Calculated properties

| compound | symmetry | system | method | remark | cell volume per atom [Å³/atom] | observed |
|---|---|---|---|---|---|---|
| BeCd2HgTe4 | Pm | +0.75% (010) biaxial strain | DFT-PBE | - | 32.8 | - |
| SnGe2SiO8 | C2/m | +3% biaxial strain in the (001) plane | MACE-MPA-0 (machine-learned potential) | - | 10.2 | - |
| B2 RbCl | - | - | rSCAN | - | 30.0 | RbCl (Fm-3m): volume = 35.63 Å³/atom (diffraction) |
| IrNi2Si6 | I4/mmm | - | DFT-PBE | - | 14.1 | - |
| fcc La | Fm-3m | - | WC | - | 34.3 | volume = 37.30 Å³/atom (diffraction) |
| RuNiGa2 | P4/mmm | - | PET-OMat-S (machine-learned potential) | - | 13.2 | - |
| K2PNO6 | Pm | - | DFT-PBEsol | - | 17.2 | - |
| AuPd4In3 | P-6m2 | - | DFT-r2SCAN | - | 18.7 | - |
| ZrNbF6 | Fm-3m | +3% (001) biaxial strain | PET-OMat-S (machine-learned potential) | - | 20.3 | - |
| Hf4ZrN5 | R-3m | -0.5% uniaxial strain parallel to [11-20] | MACE-MPA-0 (machine-learned potential) | - | 11.8 | - |
| ScVIr6B | F-43m | - | DFT-PBE | - | 14.1 | - |
| rhombohedral perovskite BiAlO3 | - | - | PBE+D3(BJ) | - | 11.2 | - |
| Cu3SSe2 | P4/nmm | - | rev-vdW-DF2 | - | 18.2 | - |
| PbSnI6 | R3 | -2.4% uniaxial strain parallel to [11-20] | MACE-MPA-0+D3(BJ) (machine-learned potential) | - | 41.2 | - |
| CaMnSSe | Cm | +0.8% uniaxial strain parallel to [100] | DFT-PBEsol | - | 20.6 | - |
| LaRe3Si2 | P6/mmm | - | SevenNet-l3i5 (machine-learned potential) | doubtful: it relaxed to a cell whose proportions differ from the given one's by over 8% | 17.7 | - |
| In2Ga3P5 | R3m | - | PET-OMat-S (machine-learned potential) | - | 23.1 | - |
| Al4P3As | Amm2 | - | MACE-MPA-0+D3(BJ) (machine-learned potential) | - | 20.7 | - |
| BiSb3SeTe5 | Cm | - | SevenNet-0+D3(BJ) (machine-learned potential) | - | 31.1 | - |
| nitratine (NaNO3) | R-3c | at 8 GPa | DFT (LDA) | - | 9.7 | NaNO3 (R-3c) at ambient pressure: volume = 12.48 Å³/atom (293 K, diffraction) |
| Ga4PAsSb2 | Pm | +2.4% uniaxial strain parallel to [100] | SevenNet-l3i5 (machine-learned potential) | - | 25.8 | - |
| SnMoS3Se | P3m1 | at 1.5 GPa | optB88-vdW | - | 20.8 | - |
| AgNaO | P4/mmm | at 2.5 GPa | PET-OMat-S (machine-learned potential) | - | 15.4 | AgNaO (I-4m2) at ambient pressure: volume = 17.37 Å³/atom (diffraction) |
| NiSi | P4/mmm | - | DFT-PBEsol | - | 11.1 | NiSi (Pnma): volume = 12.09 Å³/atom (diffraction) |